Calculated properties

HISS run on LaY5Bi6 (C2/m, monoclinic), (0 1 0) surface plane, 20.0 Å thick finished: theoretical band gap = 0.00 eV
r2SCAN+D3(BJ) run on Ba3MoO6 (C2/m, monoclinic), (0 1 0) surface plane, 6.0 Å thick finished: theoretical band gap = 2.92 eV
r2SCAN+rVV10 run on CsCl-type ScCo, (1 1 0) surface plane, 10.9 Å thick finished: theoretical band gap = 0.00 eV [measured: bulk ScCo (CsCl type, Pm-3m): band gap 0 eV (a metal, no gap)]
PBEsol run on CoPt3 (Pmmm, orthorhombic) finished: theoretical band gap = 0.00 eV
HISS run on Pt3AuZn4 (P4/mmm, tetragonal), (1 1 0) surface plane, 4.0 Å thick finished: theoretical band gap = 0.00 eV
HSE06 run on SrLaGaO4 (I4mm, tetragonal) finished: theoretical band gap = 4.82 eV
HSE06 run on Ca2Au3Zn6 (P-62m, hexagonal), (10-10) surface plane, 6.6 Å thick finished: theoretical band gap = 0.00 eV
DSH run on NaScTiSnO6 (R3, rhombohedral) finished: theoretical band gap = 6.29 eV
HSE06 run on NaSbSe2 (C2/m, monoclinic) finished: theoretical band gap = 1.18 eV [measured: NaSbSe2 (Fm-3m): band gap 1.3 eV (298 K, approximate)]
HSE03 run on CuInSTe (Cc, monoclinic), (0 1 0) surface plane, 4.1 Å thick finished: theoretical band gap = 2.06 eV
HSE06 run on Ga3Al2B3P8 (P222, orthorhombic) finished: theoretical band gap = 1.56 eV
HISS run on Pt3Cu4 (I4/mmm, tetragonal), (1 0 0) surface plane, 6.8 Å thick finished: theoretical band gap = 0.00 eV
HSE06 run on Sc4InC2S (P-6m2, hexagonal), (11-20) surface plane, 8.4 Å thick finished: theoretical band gap = 0.00 eV
HSE06 run on perovskite CaPbO3, (0 0 1) surface plane, 8.5 Å thick finished: theoretical band gap = 1.71 eV
HISS run on Fr2MgF4 (I4/mmm, tetragonal) finished: theoretical band gap = 8.28 eV
r2SCAN+rVV10 run on TiHf6Zr2 (Amm2, orthorhombic) finished: theoretical band gap = 0.00 eV
HSE12s run on HfNb11 (Cmmm), (010) surface, 20.9 Å film finished: theoretical band gap = 0.00 eV
HSE06 run on Ta5Pt3 (Cmmm, orthorhombic) finished: theoretical band gap = 0.00 eV
PBEsol run on La6Al7 (R-3m, rhombohedral) finished: theoretical band gap = 0.00 eV
mBEEF run on Ta2W (I4/mmm), (001) surface, 4.9 Å film finished: theoretical band gap = 0.00 eV
r²SCAN run on YLu7C3N (Cm, monoclinic) finished: theoretical band gap = 0.00 eV
r²SCAN run on YbZnPb (P63mc), (10-10) surface, 4.1 Å film finished: theoretical band gap = 0.00 eV
HSE06 run on ReO3 (P6/mmm) finished: theoretical band gap = 0.00 eV [measured: ReO3 (Pm-3m): band gap 0 eV (a metal, no gap)]
PBEsol run on AlB2-type ZrB2 (P6/mmm), (10-11) surface, 12.9 Å film finished: theoretical band gap = 0.00 eV